## NiCaSi2O6 clinopyroxene
HSE06, on the structure from r2SCAN+U, of the electrons alone, at long wavelengths results
refractive index: 1.740
birefringence: 0.037
experimental value: refractive index 1.7513 (clinopyroxene, at 589 nm, middle principal value)

## ZrCu2Sr2S5 (#12)
r2SCAN, of the electrons alone, at long wavelengths results
refractive index: 2.798
birefringence: 0.450

## Y2O4 (#12)
HSE06, of the electrons alone, at long wavelengths results
refractive index: 1.904
birefringence: 0.116

## Ti3Sr2O8 (#12)
r2SCAN, of the electrons alone, at long wavelengths results
refractive index: 2.086
birefringence: 0.299

## Sr3Ga2O6 (I4/mmm)
HSE06, of the electrons alone, at long wavelengths results
refractive index: 1.887
birefringence: 0.060

## Hg2MgSe2S (#36)
r2SCAN, of the electrons alone, at long wavelengths results
refractive index: 2.692
birefringence: 0.006

## Sr3Ga3Ge2NbO14 (#150)
r2SCAN, of the electrons alone, at long wavelengths results
refractive index: 1.857
birefringence: 0.079

## wolframite-type manganese molybdate
HSE06, on the structure from r2SCAN+U, of the electrons alone, at long wavelengths results
refractive index: 2.358
birefringence: 0.232
experimental value: MnMoO4 (C2/m): refractive index 2.11 (mean index, strongly birefringent)

## double perovskite ReBa2LiO6 (#225)
r2SCAN, of the electrons alone, at long wavelengths results
refractive index: 2.075
birefringence: 0.000

## BaSiN2 (#64)
r2SCAN, of the electrons alone, at long wavelengths results
refractive index: 2.213
birefringence: 0.066

## Ti8PbCa3F40 (#8)
PBE0, of the electrons alone, at long wavelengths results
refractive index: 1.459
birefringence: 0.012

## wolframite-type MgWO4 (P2/c)
r2SCAN, of the electrons alone, at long wavelengths results
refractive index: 2.025
birefringence: 0.210
experimental value: refractive index 1.988 (at 633 nm, least principal value, prism coupler)

## AgTaN2 (I-42d)
r2SCAN, of the electrons alone, at long wavelengths results
refractive index: 2.753
birefringence: 0.089

## CaTeO4 (Pbcn)
r2SCAN, of the electrons alone, at long wavelengths results
refractive index: 1.803
birefringence: 0.141

## VAlO3 (#148)
HSE06, of the electrons alone, at long wavelengths results
refractive index: 2.043
birefringence: 0.099

## V4Ba3O13 (#15)
r2SCAN, of the electrons alone, at long wavelengths results
refractive index: 1.822
birefringence: 0.054

## Cu2SrO2 (#141)
r2SCAN, of the electrons alone, at long wavelengths results
refractive index: 2.358
birefringence: 0.070

## olivine FeMnSiO4
HSE06, on the structure from r2SCAN+U, of the electrons alone, at long wavelengths results
refractive index: 1.817
birefringence: 0.041
experimental value: refractive index 1.84 (olivine, at 589 nm, middle principal value)

## Zn4Te3Se (#215)
r2SCAN, of the electrons alone, at long wavelengths results
refractive index: 2.742
birefringence: 0.000

## Sc4Ba3O9 (#166)
r2SCAN, of the electrons alone, at long wavelengths results
refractive index: 2.081
birefringence: 0.059

## perovskite potassium tantalate
HSEsol, of the electrons alone, at long wavelengths results
refractive index: 2.136
birefringence: 0.000
experimental value: refractive index 2.24 (cubic perovskite, at 633 nm, 298 K)

## In2SiF6 (Fm-3m)
PBE0, of the electrons alone, at long wavelengths results
refractive index: 1.611
birefringence: 0.000

## β-yttrium disilicate (#12)
r2SCAN, of the electrons alone, at long wavelengths results
refractive index: 1.749
birefringence: 0.063
experimental value: Y2Si2O7 (phase not stated): refractive index 1.731 (at 589 nm, least principal value)

## Ca5Pb2SnBr16 (Cm)
HSEsol, of the electrons alone, at long wavelengths results
refractive index: 1.838
birefringence: 0.031